First-principles data

Ba2Ag2CSe in P-6m2, #187 by PET-MAD-S 1.6 (machine-learned potential) -> bulk modulus 41 GPa
Cs in Im-3m by r²SCAN -> bulk modulus 2 GPa [expt.: bulk modulus 2 GPa (300 K)]
InAlAsBi in Pmm2, #25 by PBE+D3 -> bulk modulus 47 GPa
Cd2ZnTe3 in I-4m2, #119 by SevenNet-l3i5 (machine-learned potential) -> bulk modulus 38 GPa
ordered GaAs0.25Sb0.75 in P-43m, #215 by GGA-PBEsol -> bulk modulus 55 GPa
SnSi2Ge3 in Imm2, #44 by SevenNet-0 (machine-learned potential) -> bulk modulus 56 GPa
SnSi2 in I4/mmm, #139 by GGA-PBEsol -> bulk modulus 65 GPa
zinc-blende AlAs in F-43m, #216 by GFN1-xTB (tight binding) -> bulk modulus 67 GPa [expt.: bulk modulus 77.9 GPa (zincblende)]
IrCo4Ni2 in Cm by PET-OMat-S (machine-learned potential) -> bulk modulus 182 GPa
Ba2SnZrO6 in P4/mmm, #123 by PBEsol+U -> bulk modulus 158 GPa
TaVWC2 in R3m, #160 by PET-OMAD-S (machine-learned potential) -> bulk modulus 271 GPa
L12 Pt3Sn in Pm-3m, #221 by r²SCAN -> bulk modulus 225 GPa
ordered HfGe0.5Si0.5O4 in I-4, #82 by MACE-MPA-0 (machine-learned potential) -> bulk modulus 223 GPa
La2FeCoSi2 in P-4m2 by GGA-PBE -> bulk modulus 56 GPa
Na2Zn2CSe in P4mm, #99 by PET-OMat-S (machine-learned potential) -> bulk modulus 42 GPa
Mg3SeTe2 in P-3m1, #164 by MACE-MPA-0 (machine-learned potential) -> bulk modulus 48 GPa
InAl2Sb3 in P3m1, #156 by PET-OMAD-S (machine-learned potential) -> bulk modulus 46 GPa
LiCuSb in P63mc, #186 by PET-OMAD-S (machine-learned potential) -> bulk modulus 66 GPa
SnSi2CO8 in C2, #5 by MACE-MPA-0+D3(BJ) (machine-learned potential) -> bulk modulus 47 GPa
BaSr2Hf3O9 in P4/mmm, #123 by SevenNet-0 (machine-learned potential) -> bulk modulus 166 GPa
Sr3MgO4 in P4/mmm, #123 by GGA-PBEsol -> bulk modulus 96 GPa
Cs3Ti2CrF12 in Amm2 by PET-OMat-S (machine-learned potential) -> bulk modulus 23 GPa
PbZrO2Se in P4/mmm, #123 by MACE-MPA-0 (machine-learned potential) -> bulk modulus 101 GPa
Ta2NbN3 in P3, #143 by SevenNet-0 (machine-learned potential) -> bulk modulus 292 GPa
ordered Si0.5Ge0.5 in Imm2, #44 by MACE-MPA-0 (machine-learned potential) -> bulk modulus 66 GPa
W2Cr5N7 in P-6m2 by PET-OMat-S (machine-learned potential) -> bulk modulus 269 GPa
half-Heusler LiZnAs in F-43m, #216 by DFT-LDA -> bulk modulus 66 GPa
Cd2AsBr in P3m1, #156 by optB88-vdW -> bulk modulus 27 GPa
Li2AgIn in F-43m, #216 by rev-vdW-DF2 -> bulk modulus 45 GPa
CsBaBr3 in Pnma, #62 by GGA-PBEsol -> bulk modulus 15 GPa
cinnabar-type HgSe in P3221, #154, in the HgS lattice by PBE+D3(BJ) -> bulk modulus 49 GPa [expt.: HgSe (zinc blende, F-43m): bulk modulus 51.6 GPa (high-pressure elastic constant measurement)]
NbW2MoSe8 in Pmm2, #25 by GFN1-xTB (tight binding) -> bulk modulus 52 GPa